Simulation summary

At the SCAN level, TiNiP in P6$_3$/mmc, hexagonal shows a volume of 13.0 Å³ per atom. In the lab, ZrAs (P63/mmc) shows a resistivity of 393 μΩ cm (powder, 300 K, four-lead). At the GGA-PBEsol level, TiP-type zirconium monoarsenide shows a phonon-limited resistivity at 300 K of 30.9 μΩ cm. According to HSE, InAlSn$_2$ in P4/mmm, tetragonal (remark: doubtful: it includes the strain energy of another functional's geometry) has a formation energy of 0.16 eV per atom. At the PET-OMAD-S (machine-learned potential) level, BaAuZn$_2$ in R$\bar{3}$m, rhombohedral shows an elastic constant C44 of 10.34 GPa, a Poisson's ratio (Hill average) of 0.368, a longitudinal speed of sound in a polycrystal of 2.936 km/s, a transverse speed of sound in a polycrystal of 1.342 km/s and an elastic Debye temperature of 156.1 K. At the r²SCAN level, Ba$_2$SrAs$_2$ in P$\bar{3}$m1, trigonal shows a volume of 36.6 Å³ per atom. Measurements on NaSnAs (P63mc) find a band gap of 0.65 eV (powder, diffuse reflectance). According to rMS-RPBEl, NaSnAs in R3m, rhombohedral (remark: doubtful: the cell isn't fully relaxed) has a computed band gap of 0.69 eV. At the MACE-MPA-0 (machine-learned potential) level, Nb2VMn in Fm-3m shows a longitudinal speed of sound in a polycrystal of 5.774 km/s, a transverse speed of sound in a polycrystal of 2.622 km/s and an elastic Debye temperature of 355.8 K. At the MACE-MPA-0 (machine-learned potential) level, TaMo$_6$ in R$\bar{3}$m, rhombohedral (+2% biaxial strain in the (0001) plane) shows a lowest optical phonon at the zone centre (negative if imaginary) of 144.9 cm⁻¹. According to r²SCAN, TiNi$_2$Ge in P6$_3$/mmc, hexagonal (on the lattice of ZrNi2Ge) has a resistivity from phonons at 300 K (in the basal plane) of 45.35 μΩ cm, a resistivity from phonons at 300 K (along c) of 183.2 μΩ cm, an electron-phonon coupling constant λ of 0.592 and an electrons' mean free path at 300 K of 3.742 nm. According to r²SCAN, Pb$_5$S$_4$Se in C2/m, monoclinic has a mean distance from the Pb site to its 6 nearest neighbours of 3.008 Å. At the r²SCAN level, Sr$_2$PtO$_4$ in Imma, orthorhombic shows a hole mass (harmonic mean over directions) of 1.812 m_e. In experiments on GaP (F-43m), a = 5.449 Å (cubic, 300 K) and the density is 4.129 g/cm³ (zinc-blende, X-ray density from lattice constant). At the r²SCAN level, zinc-blende GaP in F-43m shows a lattice constant a of 5.451 Å, a density of 4.129 g/cm³, a mean distance to the nearest neighbour of 2.361 Å and a mean distance from Ga to its 4 nearest neighbours of 2.361 Å. According to BEEF-vdW, Pd3Ni3GeSi2 in P-6 has a density of states within about 0.2 eV of the Fermi level of 0.279 states/eV per atom. At the OFR2 level, MgZn$_2$Se$_3$ in P6$_3$mc, hexagonal shows a formation energy of -0.92 eV per atom. At the r²SCAN level, Sn7Ge6Pb3 in Pm shows a density of 6.219 g/cm³, a mean distance to the nearest neighbour of 2.644 Å, a lattice constant a of 6.324 Å, a lattice constant b of 4.467 Å, a lattice constant c of 17.85 Å and a β of the conventional cell of 90.01 °. According to HSE, GaAl$_2$PAs$_2$ in P3m1, trigonal (at 1 GPa) has a computed smallest direct gap of 2.405 eV.